Calculated properties

| Formula | Space group | System | Theory | Remark | Result | experiment |
|---|---|---|---|---|---|---|
| MgCr₃VTe₈ | R3m | - | mTASK | - | net magnetic moment 0.72 μB/atom | - |
| LaLiCu₂Ni₂ | P-3m1 | - | PBEsol | - | volume 15.2 Å³/atom | - |
| UB₁₂ | Fm-3m | - | r²SCAN+D3(BJ) | - | density of states within about 0.4 eV of the Fermi level 0.264 states/eV per atom | - |
| epsilon-Ag3Sn | Pmmn | - | r²SCAN | - | lattice constant a 4.844 Å; lattice constant b 6.005 Å; lattice constant c 5.183 Å; density 9.744 g/cm³; mean distance to the nearest neighbour 2.954 Å; shortest distance from Sn to another atom 2.970 Å | a = 2.99, c = 4.81 Å (on the paper's own axes), density = 9.93 g/cm³ (Cu3Ti type (oP8)) |
| CsIBr | Cm | Cm-type order, 100% pairs of dissimilar atoms | r²SCAN | - | volume 53.4 Å³/atom | - |
| HfVO4 | P-421m | on the lattice of HfNbO4 | PBEsol+SOC | - | density of states within about 0.4 eV of the Fermi level 0.386 states/eV per atom; largest spin moment on one atom 1.019 μB; largest orbital moment on one atom, in size 0.028 μB | - |
| Al4Si3GeO14 | R-3m | - | mBJ | - | theoretical band gap 4.47 eV | - |
| MgCdGe₂As₄ | P1 | - | LDA | doubtful: the gap is so narrow that the bands may be crossed or inverted | theoretical band gap 0.09 eV | - |
| LaZnAg₃Si₂ | Amm2 | - | SevenNet-l3i5 (machine-learned potential) | without LO-TO splitting | highest zone-center phonon frequency 363 cm-1 | - |
| AgInS₂ | Ama2 | - | AM05 | doubtful: it includes the strain energy of another functional's geometry | energy relative to the Pmn21 order -27.88 meV/atom | - |
| SrCaSe₄ | C2/m | - | SCAN | - | density of states within about 0.2 eV of the Fermi level 0.424 states/eV per atom | - |
| In₆AlN₅Sb₂ | R3m | - | PET-OMAD-S (machine-learned potential) | - | formation energy -0.01 eV/atom | - |
| ScHfN | P-6m2 | at 10 GPa | PBEsol | - | volume 14.1 Å³/atom | - |
| Mg₅ZnSe₃Te₃ | P3m1 | (11-20) plane strained biaxially by +0.75% | HSE06 | - | volume 29.3 Å³/atom | - |
| gamma-CuI | F-43m | - | r²SCAN | - | volume 27.3 Å³/atom | volume = 27.74 Å³/atom (diffraction) |
| perovskite LuGaO3 | Pnma | - | SevenNet-l3i5 (machine-learned potential) | - | volume 10.9 Å³/atom | - |